Simulation summary

Calculations on Ba2LuPO6 [Fm-3m] with HISS+SOC yield a computed band gap of 7.2 eV.
With DSH, we obtain for MgTe [F-43m] a computed band gap of 3.7 eV. Experiment gives MgTe (F-43m) a band gap of 3.5 eV (quoted in the Experimental column of Table 1).
Calculations on TeICl [P1] with rVV10 yield a computed band gap of 0.7 eV.
Calculations on NbAuPd [Cmme] with DFT-HSE06 yield a computed band gap of 0.0 eV.
With DFT-HSE06, we obtain for CaPdO3 [R-3] a computed band gap of 3.1 eV.
Calculations on HfPtNiZn [F-43m] (+2% biaxial strain parallel to (111)) with DFT (LDA) yield a computed band gap of 0.0 eV.
With DFT-HSE06, we obtain for Sn3Si5GeC3 [Cm] a computed band gap of 0.2 eV.
With DFT-HSE06, we obtain for Mg4Hg2Te3S3 [P1] a computed band gap of 1.9 eV.
With DFT-r2SCAN, we obtain for Mg2Cd3S5 [R-3m] a computed band gap of 1.3 eV.
With mTASK, we obtain for BaSrSnTe3 [C2/m] a computed band gap of 2.4 eV.
With DFT-HSE06, we obtain for Mg2SeTe [R-3m] a computed band gap of 1.1 eV.
Calculations on Zn6S3Se2Te [P-4m2] with B1WC yield a computed band gap of 1.9 eV.
Calculations on Ag2InBSe4 [I-4] with DFT-HSE06 yield a computed band gap of 1.5 eV.
Calculations on Na4HCl2Br [P2/m] with PBEsol0 yield a computed band gap of 5.5 eV.
Calculations on FeNi4 [Immm] (+3% biaxial strain in the (100) plane) with DFT-HSE06 yield a computed band gap of 0.0 eV.
With DD-RSH-CAM, we obtain for 2H-copper aluminum oxide a computed band gap of 4.2 eV.